Simulation summary

[MS-PBEl] ZnGeAs2 [R3m]: volume per atom = 23.2 Å^3/atom; vs measured: ZnGeAs2 (I-42d): volume = 22.40 Å³/atom (diffraction)